vdW-DF2 predicts that Sn3C4Si3 in Imm2 (remark: doubtful: it includes the strain energy of another functional's geometry) has a formation energy per atom of 1.02 eV atom⁻¹.
PBEsol gives Au$_{2}$CuSnTe$_{4}$ in I$\bar{4}$2m a lowest zone-center optical phonon frequency (negative if imaginary) of 38.41 1/cm.
r2SCAN predicts that InGa2AlAs4 in P-42m has an average volume per atom of 24.1 Å³ per atom.
DD-PBE0 gives ScInTa$_{2}$O$_{8}$ in P2 a theoretical bandgap of 5.52 eV.
BEEF-vdW gives FeMg$_{6}$Ge$_{2}$ in P$\bar{6}$2m (-4.5% biaxial (11$\bar{2}$0) strain at constant perpendicular cell length) an electronic density of states near the Fermi level (within about 0.2 eV) of 0.328 states/eV per atom, a spin polarisation in the vicinity of the Fermi level of -5.07 % and a highest spin moment of any atom of 1.878 μB.
PBEsol gives Mo$_{8}$Ni in I4/mmm (using the V$_{8}$Ni cell parameters) an electronic density of states near the Fermi level (within about 0.2 eV) of 0.952 states/eV per atom.
LDA gives rhenium hexafluoride (ReF$_{6}$) in R$\bar{3}$ a total magnetic moment per atom of 0.14 μ_B/atom.
HSE06+D3 gives C$_{14}$H$_{14}$N$_{4}$O$_{4}$ in P$\bar{1}$ (2 GPa) a lattice constant a of 4.565 angstrom, a b of 8.370 angstrom, a lattice parameter c of 8.597 angstrom, a density of 1.647 g/cm3, a mean nearest-neighbour (NN) spacing of 1.134 angstrom and a minimum distance from H to its nearest neighbors of 1.044 angstrom.
OFR2 predicts that zinc-blende Si$_{0.5}$Ge$_{0.5}$ (uniaxial strain ∥ [001]: -1%) has an average volume per atom of 21.0 Å³ per atom.
HSE06 gives Ti$_{4}$Mo in R$\bar{3}$m an average volume per atom of 16.6 Å³ per atom.
MACE-MPA-0 (machine-learned potential) predicts that Ru$_{4}$NiCu$_{5}$ in P3m1 has a single-crystal elastic constant C44 of 66.53 GPa, a Hill-averaged Poisson ratio of 0.318, an aggregate compressional wave velocity V$_{P}$ of 5.385 km s⁻¹, a transverse acoustic velocity v$_{T}$ in polycrystalline form of 2.782 km s⁻¹ and a Debye characteristic temperature from elastic data of 396.3 K.
SCAN predicts that 9R-barium metasilicate (+1.5% biaxial (0001) strain at constant perpendicular cell length) has a theoretical bandgap of 3.88 eV.
HSE06 predicts that Co$_{6}$PtGe$_{4}$ in P3m1 (+3% biaxial (0001) strain at constant perpendicular cell length) (remark: doubtful: this method may have relaxed the cell to another structure than the given one) has a total magnetic moment per atom of 0.90 μ_B/atom.
rSCAN predicts that TaTiPtAl3 in P-3m1 (P-3m1 order with 62% unlike pairs) has an electronic density of states near the Fermi level (within about 0.4 eV) of 0.631 states/eV per atom.
PBEsol predicts that Mn$_{3}$Sn$_{2}$Se$_{2}$ in R$\bar{3}$m (FM) has an average volume per atom of 16.9 Å³ per atom.
v2-sregTM gives BaIrSiO$_{6}$ in P312 (+6.75% shear, axes [0001] and [11$\bar{2}$0]) an electronic density of states near the Fermi level (within about 0.2 eV) of 0.344 states/eV per atom, a spin polarisation in the vicinity of the Fermi level of 42.44 % and a highest spin moment of any atom of 1.356 μB.
r2SCAN gives Ti$_{4}$GeC$_{2}$P in P$\bar{6}$m2 (uniaxial strain ∥ [11$\bar{2}$0]: +1%) an average Poisson strain of -0.224 %.
PET-MAD-S 1.6 (machine-learned potential) gives a sheet of SnInSbTe$_{4}$ a formation energy per atom of -0.26 eV atom⁻¹.
AK13 gives HfSn5N8 in R-3m (remark: doubtful) a reciprocal of the direction-averaged inverse hole effective mass of 1.417 m_0.
SevenNet-l3i5 (machine-learned potential) gives diyttrium carbide electride in R$\bar{3}$m ((10$\bar{1}$0)-plane biaxial strain: -0.75%) an average volume per atom of 22.9 Å³ per atom. Experiment gives unstrained Y2C (R-3m) a volume of 22.71 Å³/atom (diffraction).
LDA predicts that C4H9As7 in P21/m has an electronic density of states near the Fermi level (within about 0.4 eV) of 0.142 states/eV per atom.
PBEsol predicts that Ti$_{4}$NbW$_{3}$Cu$_{4}$ in Pmm2 has an average volume per atom of 14.5 Å³ per atom.
r2SCAN gives Mo2VSi2 in P4/mbm (-1.2% biaxial strain in the (001) plane) an electronic density of states near the Fermi level (within about 0.2 eV) of 0.732 states/eV per atom, a strain energy per atom of 4.042 meV/atom and a ⟨σ$_{∥}$⟩ (tension positive) of -3.944 GPa.
r2SCAN predicts that TaPtS$_{4}$ in P2/m has an electronic density of states near the Fermi level (within about 0.2 eV) of 0.549 states/eV per atom.